How well do first-principles methods describe CsBi2CuS4 (Cmc21)?

Volume. Measurements give 26.35 Å³/atom (diffraction). Calculations give 25.86 Å³/atom with r²SCAN+rVV10, 27.11 Å³/atom with r²SCANh, 26.98 Å³/atom with r²SCAN and 27.58 Å³/atom with GGA-PBE.